{"formula": "Ti3Ga", "sg": "Pm-3n", "xc": "r2SCAN", "DOS near E_F (about ±0.2 eV) [states/eV per atom]": 1.164}
{"formula": "CsLiZrF6", "sg": "P312", "xc": "HSE06", "calculated bandgap [eV]": 9.2}
{"formula": "ordered NaAl0.5Ga0.5Se2", "sg": "I-42m", "xc": "SevenNet-l3i5 (machine-learned potential)", "ΔH_f [eV atom⁻¹]": -0.9}
{"formula": "Sr2HgO2Cl2", "sg": "C2/m", "xc": "r2SCAN", "remark": "doubtful: two programs disagree under PBEsol", "hole effective mass m_h* harmonically averaged over directions [m0]": 3.132}
{"formula": "HgIn2Se2", "sg": "R-3m", "xc": "mBEEF", "calculated minimum direct energy gap [eV]": 1.339}
{"formula": "Mg2HgO3", "sg": "P4_2/mmc", "xc": "HSE06", "remark": "doubtful", "hole effective mass m_h* harmonically averaged over directions [m0]": 1.061}
{"formula": "argutite (GeO2)", "xc": "AM05", "mean atomic volume [A^3/atom]": 9, "expt.": "volume = 9.20 Å³/atom (diffraction)"}
{"formula": "ZrTa3Si3GeTe4", "sg": "Cm", "xc": "rVV10", "DOS near E_F (about ±0.4 eV) [states/eV per atom]": 0.409, "Voigt–Reuss–Hill shear modulus [GPa]": 30.60, "isotropic Young's modulus in the Voigt–Reuss–Hill (VRH) scheme [GPa]": 77.29, "highest Gamma-point phonon wavenumber of the calculated cell [cm⁻¹]": 375.5, "ΔH_mix relative to ZrTa3Si4Te4 (I4mm) and ZrTa3Ge4Te4 (I4mm) [meV/atom]": 3.774, "VRH Poisson's ratio": 0.263}